Calculated properties

| Crystal | Space group | System | Method | Result | expt. |
|---|---|---|---|---|---|
| orthorhombic TiVO4 | Pmn21, no. 31 | - | LDA | unit-cell edge length a 2.853 Å; cell length b 9.094 Å; c-axis lattice parameter 4.525 Å | - |
| 6H-CdI2 | P3m1, no. 156 | Se substituting for I (site 3 of 6), dopant: Se, 4.17% | PBE+D3(BJ) | unit-cell edge length a 4.221 Å; c-axis lattice parameter 20.46 Å; average distance from the dopant site to its 3 nearest neighbors 2.718 Å; relative variation of the volume per atom -1.195 % | - |
| cubic Ge | Ia-3, no. 206 | - | SevenNet-l3i5 (machine-learned potential) | volume 22.0 Å³/atom | Ge (Fd-3m): volume = 22.63 Å³/atom (298 K, diffraction) |
| tetragonal SrBiS2F | P4/nmm, no. 129 | two-dimensional structure, 1-layer | SevenNet-l3i5+D3(BJ) (machine-learned potential) | cleavage energy E_cl 0.68 J/m2 | - |